First-principles data

Li2BiNbO6 in R3; PET-MAD-S 1.6 (machine-learned potential); shear modulus (Hill average) 83.19 GPa; Young's modulus (Hill average) 203.7 GPa; elastic constant C11 219.4 GPa; elastic constant C12 56.00 GPa; elastic constant C13 81.71 GPa; elastic constant C33 236.0 GPa
ordered Ge<sub>0.5</sub>Si<sub>2.5</sub>N<sub>4</sub> in R-3m, at 12 GPa; HSE06@PBE; calculated band gap 3.90 eV
M'-type yttrium tantalate, -1% uniaxial strain along [010]; DFT-PBE; lattice constant a 5.159 Å; lattice constant b 5.484 Å; lattice constant c 5.348 Å; density 7.378 g/cm³; mean distance to the nearest neighbour 1.992 Å; shortest distance from O to its first shell of neighbours 1.885 Å; vs lab value: YTaO4 (M' monoclinic, P2/c): density 7.55 g/cm³ (lightly doped phosphor); YTaO4 (P2/c): a = 5.108 Å (powder XRD, on the paper's own axes)
Fe<sub>2</sub>PtRu in P4/mmm, -0.5% biaxial strain in the (001) plane; DFT-PBEsol; lattice constant a 3.809 Å; lattice constant c 3.525 Å; density 13.24 g/cm³; mean distance to the nearest neighbour 2.595 Å; shortest distance from Fe to its first shell of neighbours 2.595 Å; longest distance from Fe to its first shell of neighbours 2.694 Å
Fe3CoB4 in Pm; PET-OMat-S (machine-learned potential); formation energy -0.36 eV/atom
awaruite (FeNi<sub>3</sub>); DFT-PBE; lattice constant a 3.541 Å; density 8.671 g/cm³; mean distance to the nearest neighbour 2.504 Å; shortest distance from Fe to its first shell of neighbours 2.504 Å; longest distance from Fe to its first shell of neighbours 2.504 Å; vs lab value: a = 3.54 Å (L1_2)
Fe2Ga in Cmmm, at 3 GPa; DFT-PBEsol; volume 11.6 Å³/atom
SbTeTh in P4/nmm, +1.5% biaxial strain in the (001) plane, other dimensions held; DFT (r2SCAN); mean distance to the nearest neighbour 3.278 Å; shortest distance from Te to its first shell of neighbours 3.346 Å; longest distance from Te to its first shell of neighbours 3.382 Å
chalcopyrite magnesium silicon nitride in I-42d; SCAN (remark: doubtful: it includes the strain energy of another functional's geometry); energy relative to the Pna21 structure 32.64 meV/atom
trigonal tellurium, +0.5% biaxial strain in the (0001) plane; DFT-PBE; calculated smallest direct gap 0.239 eV; vs lab value: unstrained Te (P3221): band gap 0.33 eV
AlAs<sub>3</sub>Ga<sub>2</sub> in I-4m2; DFT (LDA); lowest optical phonon at the zone centre (negative if imaginary) 72.85 cm⁻¹
O<sub>4</sub>SnZn<sub>3</sub> in P3m1; MACE-MPA-0 (machine-learned potential); lowest optical phonon at the zone centre (negative if imaginary) 33.10 cm⁻¹
ClMg<sub>2</sub>P in R3m; PBEsol+D3(BJ); volume 23.6 Å³/atom
PtS<sub>4</sub>Se<sub>4</sub>Sn<sub>2</sub>Zr, ultrathin sheet, +1.5% uniaxial strain in its plane, at right angles to a shortest lattice vector; DFT-PBEsol; energy relative to the unstrained cell 1.812 meV/atom; uniaxial stress, positive in tension 0.974 N/m
CGeHfSn in P3m1; DFT-PBE (remark: doubtful: it includes the strain energy of another functional's geometry); formation energy 0.49 eV/atom
B2NP in Pmm2, at 1 GPa; GFN1-xTB (tight binding) (remark: doubtful); volume 11.3 Å³/atom